DFT results

Q: What does DFT-PBE give for monoclinic PtCu<sub>2</sub>Al (space group C2/m)?
A: The shortest Al–neighbor distance in the first coordination shell is 2.599 Å and the largest Al–ligand distance in the first coordination shell is 2.837 Å.

Task: estimate the PBE+D3(BJ) result for SnTe (space group R-3m).
Answer: average volume per atom 32.2 A^3/atom
Experiment gives SnTe (Fm-3m) a volume of 31.11 Å³/atom (diffraction).

Q: What does DFT (LDA) give for rhombohedral Mg<sub>2</sub>AsI (space group R3m) (remark: doubtful)?
A: The minimum optical phonon frequency ω<sub>min</sub> at the Γ point (imaginary modes negative) is 43.65 cm-1.

Q: What does DFT-PBEsol give for rhombohedral Y<sub>2</sub>AlN<sub>3</sub> (space group R3)?
A: The electron effective mass is 0.31 m_e.

Q: What does DFT-PBEsol give for α-lithium nitride (uniaxially strained by +1% along [0001], zero transverse strain)?
A: The strain energy E<sub>s</sub> is 0.300 meV/atom and the applied uniaxial stress (σ > 0 for tension) is 1.418 GPa.

Task: estimate the WC result for cubic barium titanate (space group Pm-3m).
Answer: average volume per atom 12.6 A^3/atom
As measured, it has a volume of 13.14 Å³/atom (298 K, diffraction).

Q: What does vdW-DF2 give for trigonal Ti<sub>3</sub>Ta<sub>2</sub>Nb<sub>3</sub>C<sub>4</sub> (space group P3m1) (+1.2% (0001) biaxial strain)?
A: The near-Fermi-level density of states (DOS, window half-width ≈ 0.4 eV) is 0.729 states/eV per atom.

Q: What does DFT-PBE give for 2H-gallium phosphide?
A: The calculated VBM–CBM gap is 1.28 eV.
Experiment gives GaP (P63mc) a band gap of 2.19 eV (nanostructure, film, 10 K, photoluminescence excitation).

Task: estimate the MACE-MPA-0 (machine-learned potential) result for PbSi5C5Sn (space group P3m1).
Answer: formation energy per atom 0.17 eV/atom

Q: What does GFN1-xTB (tight binding) give for CuAu-ordered Ga2PAs (space group P-4m2)?
A: The relative energy vs. R3m ordering is -3.199 meV/atom.

Q: What does DFT-PBEsol give for tetragonal Nb<sub>4</sub>N<sub>3</sub> (+1% (001) biaxial strain)?
A: The near-Fermi-level density of states (DOS, window half-width ≈ 0.2 eV) is 0.404 states/eV per atom, the strain energy E<sub>s</sub> is 4.916 meV/atom and the mean in-plane stress (negative in compression) is 6.833 GPa.

Task: estimate the WC result for orthorhombic ZrAl<sub>2</sub>Sn (space group Pmm2) (uniaxially strained by +2% along [100], zero transverse strain).
Answer: near-Fermi-level density of states (DOS, window half-width ≈ 0.2 eV) 0.441 states/eV per atom

Q: What does MACE-MPA-0 (machine-learned potential) give for tetragonal Co<sub>2</sub>HfSi<sub>2</sub> (space group I4/mmm) (-1.6% (001) biaxial strain)?
A: The strain energy E<sub>s</sub> is 5.705 meV/atom and the mean in-plane stress (negative in compression) is -4.343 GPa.

Task: estimate the GW (G0W0@PBEsol) result for Ga4TeSe2S (space group P3m1).
Answer: calculated E<sub>g</sub> (direct) 1.250 eV

Q: What does DFT-r2SCAN give for monoclinic WMo<sub>7</sub>N<sub>8</sub> (space group Cm) (+1.5% (010) biaxial strain)?
A: The largest Mo–ligand distance in the first coordination shell is 2.301 Å and the (010) out-of-plane strain is -0.908 %.

Q: What does DFT (LDA) give for cubic Zn<sub>6</sub>SnO<sub>8</sub> (space group Fm-3m) (remark: without LO-TO splitting)?
A: The maximum zone-center phonon frequency (no LO-TO splitting) is 599 cm-1.

Task: estimate the DFT-r2SCAN result for monoclinic In<sub>4</sub>Ga<sub>2</sub>P<sub>3</sub>As<sub>3</sub> (space group Cm).
Answer: average volume per atom 25.1 A^3/atom

Task: estimate the DFT-PBEsol result for Mn5Si3-type Y<sub>5</sub>Si<sub>3</sub> ([0001] axis strained uniaxially by -0.5%).
Answer: near-Fermi-level density of states (DOS, window half-width ≈ 0.4 eV) 0.682 states/eV per atom, strain energy E<sub>s</sub> 0.224 meV/atom and applied uniaxial stress (σ > 0 for tension) -0.585 GPa

Q: What does rigid-ion Morse (force field) give for tetragonal SrCu<sub>2</sub>O<sub>2</sub> (space group I4<sub>1</sub>/amd) (+0.8% (001) biaxial strain) (remark: doubtful: it relaxed to a cell whose proportions differ from the given one's by over 8%)?
A: The strain energy E<sub>s</sub> is 0.507 meV/atom and the mean in-plane stress (negative in compression) is 0.728 GPa.

Q: What does GFN1-xTB (tight binding) give for tetragonal SnSi<sub>3</sub> (space group P-4m2) (+1% (110) biaxial strain)?
A: The strain energy E<sub>s</sub> is 1.566 meV/atom and the mean in-plane stress (negative in compression) is 1.032 GPa.

Q: What does PW91 give for hexagonal Mn<sub>6</sub>PtAl<sub>2</sub> (space group P-62m) (under 15 GPa) (remark: doubtful)?
A: The calculated VBM–CBM gap is 0.00 eV.

Task: estimate the PBE+D3(BJ) result for trigonal In<sub>3</sub>GaSe<sub>3</sub>S (space group P3m1) (under 8 GPa).
Answer: electron effective mass 0.32 m_e

Q: What does rSCAN give for Au4GaPb (space group R3)?
A: The calculated VBM–CBM gap is 0.00 eV.

Q: What does DFT-HSE06 give for trigonal SnSiO<sub>4</sub> (space group P-3m1)?
A: The calculated E<sub>g</sub> (direct) is 3.349 eV.

Task: estimate the SevenNet-0 (machine-learned potential) result for a two-dimensional (2D) nanosheet of lead(II) oxide (-2% equibiaxial in-plane strain).
Answer: strain energy E<sub>s</sub> 6.055 meV/atom and average in-plane stress σ<sub>2D</sub> (+ tensile, − compressive) -1.240 N/m

Task: estimate the DFT (LDA) result for cubic In<sub>4</sub>AsN<sub>3</sub> (space group P-43m) ([111] axis strained uniaxially by +2.25%) (remark: without LO-TO splitting).
Answer: maximum zone-center phonon frequency (no LO-TO splitting) 480 cm-1

Q: What does AM05 give for monoclinic BaNaAl<sub>8</sub> (space group C2/m) (fixed BaSrAl<sub>8</sub> cell) (remark: doubtful)?
A: The near-Fermi-level density of states (DOS, window half-width ≈ 0.2 eV) is 0.281 states/eV per atom.

Task: estimate the DFT-PBE result for monoclinic Ag<sub>3</sub>Cu<sub>2</sub>NiSn<sub>2</sub> (space group Pm) (-1.5% (001) biaxial strain).
Answer: near-Fermi-level density of states (DOS, window half-width ≈ 0.2 eV) 0.384 states/eV per atom, strain energy E<sub>s</sub> 2.637 meV/atom and mean in-plane stress (negative in compression) -1.562 GPa

Q: What does DFT-HSE06 give for CuIn3As2Se2 (space group P-4m2)?
A: The calculated E<sub>g</sub> (direct) is 0.487 eV.

Q: What does DFT-PBE give for defect chalcopyrite ZnGa2Se4 (space group I-4)?
A: The calculated E<sub>g</sub> (direct) is 1.387 eV.
As measured, it has a band gap of 2.2 eV (defect chalcopyrite, 298 K, approximate).

Task: estimate the DFT-PBE result for MgZnW2O8 (space group P2).
Answer: shortest W–neighbor distance in the first coordination shell 1.809 Å and largest W–ligand distance in the first coordination shell 2.156 Å

Task: estimate the PBE+D3(BJ) result for hexagonal tin disulfide (space group P6<sub>3</sub>/mmc).
Answer: ΔE relative to Fd-3m 273.1 meV/atom